1. ordered Hg₀.₅Zn₀.₅C₂N₂S₂ (No. 1): LDA calculated widest gap in the density of states around EF 2.733 eV, calculated gap between the highest occupied and lowest unoccupied levels 2.733 eV
2. Ba2MnTe3 (Pnma): DD-RSH-CAM (remark: not the ground state) calculated widest gap in the density of states around EF 2.101 eV, calculated gap between the highest occupied and lowest unoccupied levels 2.101 eV, largest on-site spin moment 4.707 μ_B
3. Ca₂Ga₂O₅ (No. 46), Cu atom occupying a Ca lattice site (CuCa), 1 of 8 replaced: HSE06 calculated widest gap in the density of states around EF 3.326 eV, calculated gap between the highest occupied and lowest unoccupied levels 3.326 eV, net spin magnetic moment per cell 1 μ_B, largest on-site spin moment 0.748 μ_B
4. GaAl₂P₂Sb (No. 119): DD-r²SCANH calculated widest gap in the density of states around EF 1.779 eV, calculated gap between the highest occupied and lowest unoccupied levels 1.779 eV
5. CaScCuS₃ (No. 63): r²SCAN+rVV10 calculated widest gap in the density of states around EF 1.133 eV, calculated gap between the highest occupied and lowest unoccupied levels 1.133 eV
6. Sr2Ta2O7 (Cmcm): HSE06 calculated widest gap in the density of states around EF 4.462 eV, calculated gap between the highest occupied and lowest unoccupied levels 4.462 eV; vs experiment: band gap 4.5 eV
7. InAsO4 (Cmcm), neutral As vacancy, 36-atom cell: HSE06 (remark: doubtful: the cell isn't fully relaxed) calculated widest gap in the density of states around EF 2.043 eV, calculated gap between the highest occupied and lowest unoccupied levels 2.043 eV, net spin magnetic moment per cell 1 μ_B, largest on-site spin moment 0.318 μ_B
8. MgGa₂SnN₄ (No. 121): HSE06 calculated widest gap in the density of states around EF 2.432 eV, calculated gap between the highest occupied and lowest unoccupied levels 2.432 eV
9. half-Heusler TiPtGe (No. 216), La atom occupying a Ti lattice site (LaTi), 1 of 8 replaced: B3PW91 calculated widest gap in the density of states around EF 1.276 eV, calculated gap between the highest occupied and lowest unoccupied levels 0.000 eV
10. ordered GaP₀.₅As₀.₅ (No. 26): TM calculated widest gap in the density of states around EF 1.233 eV, calculated gap between the highest occupied and lowest unoccupied levels 1.233 eV; vs experiment: GaP0.5As0.5 (alloy, F-43m): band gap 2.05 eV
11. P₂S₇ (No. 2): GW (G₀W₀@r²SCAN) calculated widest gap in the density of states around EF 3.577 eV, calculated gap between the highest occupied and lowest unoccupied levels 3.577 eV
12. Ga₇P₆As (No. 8): MS1 calculated widest gap in the density of states around EF 1.876 eV, calculated gap between the highest occupied and lowest unoccupied levels 1.876 eV
13. Ta₂VO₆ (No. 136), Cl atom occupying an O lattice site (Cl_O) (site 2 of 2), 1 of 24 replaced: HSE06 (remark: not the ground state; doubtful: the moment doesn't fit the electron count, so bands are partly filled on this k-mesh) calculated widest gap in the density of states around EF 0.591 eV, calculated gap between the highest occupied and lowest unoccupied levels 0.000 eV, net spin magnetic moment per cell 12 μ_B, largest on-site spin moment 2.549 μ_B
14. cinnabar-type HgTe, Ca atom occupying a Hg lattice site (CaHg), 8.33% Ca doping: HSE06 calculated widest gap in the density of states around EF 1.218 eV, calculated gap between the highest occupied and lowest unoccupied levels 1.218 eV; vs experiment: undoped HgTe (phase not stated): band gap 0.0 eV (zero-gap material)
15. SrNi2F6 (P-31m): HSE12s calculated widest gap in the density of states around EF 7.495 eV, calculated gap between the highest occupied and lowest unoccupied levels 7.495 eV, largest on-site spin moment 1.835 μ_B
16. Y3Sc4InN8 (Cm), neutral Sc-on-Y antisite (site 1 of 3), 32-atom cell: r²SCAN+D3(BJ) calculated widest gap in the density of states around EF 0.875 eV, calculated gap between the highest occupied and lowest unoccupied levels 0.875 eV
17. GaS (R-3m), Pd substituting for S, 1 in 14: DD-r²SCANH calculated widest gap in the density of states around EF 2.516 eV, calculated gap between the highest occupied and lowest unoccupied levels 2.516 eV; vs experiment: GaS (3-layer polytype, R-3m): band gap 2.55 eV (film, room-temperature photoluminescence)
18. ordered Mg₀.₅Zn₁.₅SiO₄ (No. 44): r²SCAN+D3(BJ) calculated widest gap in the density of states around EF 3.063 eV, calculated gap between the highest occupied and lowest unoccupied levels 3.063 eV
19. Na₃GaI₄ (No. 139): PBEsol calculated widest gap in the density of states around EF 1.884 eV, calculated gap between the highest occupied and lowest unoccupied levels 1.884 eV
20. BaCrS₂ (No. 129): HISS calculated widest gap in the density of states around EF 2.740 eV, calculated gap between the highest occupied and lowest unoccupied levels 2.740 eV, largest on-site spin moment 3.533 μ_B
21. ordered W₀.₂Mo₀.₈S₀.₈Se₁.₂, Sb atom occupying a Se lattice site (SbSe) (site 1 of 6) in a sheet, 1 of 12 replaced: HSE06 (remark: doubtful: a hybrid seldom loses a moment, so this one has probably kept a false state from its start) calculated widest gap in the density of states around EF 1.731 eV, calculated gap between the highest occupied and lowest unoccupied levels 0.000 eV, net spin magnetic moment per cell 0.000 μ_B, largest on-site spin moment 0.000 μ_B
22. La4Ti3O12 (R-3), Cd substituting for Ti (site 2 of 2), 1 in 6: PBEsol calculated widest gap in the density of states around EF 2.200 eV, calculated gap between the highest occupied and lowest unoccupied levels 0.264 eV; vs experiment: undoped La4Ti3O12 (R-3): band gap 3.9 eV (powder, diffuse reflectance)
23. KNaWO₂F₄ (No. 129): HSE06 calculated widest gap in the density of states around EF 4.087 eV, calculated gap between the highest occupied and lowest unoccupied levels 4.087 eV
24. Ca₂PbI₆ (No. 166): HSE06+D3(BJ) calculated widest gap in the density of states around EF 3.319 eV, calculated gap between the highest occupied and lowest unoccupied levels 3.319 eV
25. ordered Sc₀.₁₂₅In₀.₃₇₅Al₀.₅N (No. 5): DD-r²SCANH calculated widest gap in the density of states around EF 3.556 eV, calculated gap between the highest occupied and lowest unoccupied levels 3.556 eV
26. Na5GaGe2 (P21/m), Cd substituting for Ga, 1 in 4: HSE06 calculated widest gap in the density of states around EF 0.303 eV, calculated gap between the highest occupied and lowest unoccupied levels 0.000 eV
27. RbMgBi (No. 129), Se atom occupying a Bi lattice site (SeBi), 1 of 8 replaced: AM05 calculated widest gap in the density of states around EF 0.261 eV, calculated gap between the highest occupied and lowest unoccupied levels 0.000 eV
28. K₂SnZrSe₄ (No. 10), In atom occupying a Zr lattice site (InZr), 1 of 4 replaced: HSE06 calculated widest gap in the density of states around EF 0.389 eV, calculated gap between the highest occupied and lowest unoccupied levels 0.000 eV
29. ordered MoS₀.₅SeTe₀.₅ (No. 156): rMS-RPBEl calculated widest gap in the density of states around EF 0.567 eV, calculated gap between the highest occupied and lowest unoccupied levels 0.567 eV
30. scheelite-type LuVO₄: HSEsol calculated widest gap in the density of states around EF 4.109 eV, calculated gap between the highest occupied and lowest unoccupied levels 4.109 eV; vs experiment: LuVO4 (I41/amd): band gap 3.8 eV (single crystal)
31. ZnS (No. 156), C atom occupying a S lattice site (CS) (site 8 of 8), 1 of 24 replaced: RS-DDH (remark: doubtful: the moment doesn't fit the electron count, so bands are partly filled on this k-mesh) calculated widest gap in the density of states around EF 2.018 eV, calculated gap between the highest occupied and lowest unoccupied levels 0.000 eV, net spin magnetic moment per cell 1 μ_B, largest on-site spin moment 0.467 μ_B; vs experiment: undoped ZnS (β, F-43m): band gap 3.6 eV (0 K)
32. ordered ZnS₀.₂₅Se₀.₇₅ (No. 215), Sb atom occupying a S lattice site (SbS), 1 of 4 replaced: LDA calculated widest gap in the density of states around EF 0.842 eV, calculated gap between the highest occupied and lowest unoccupied levels 0.000 eV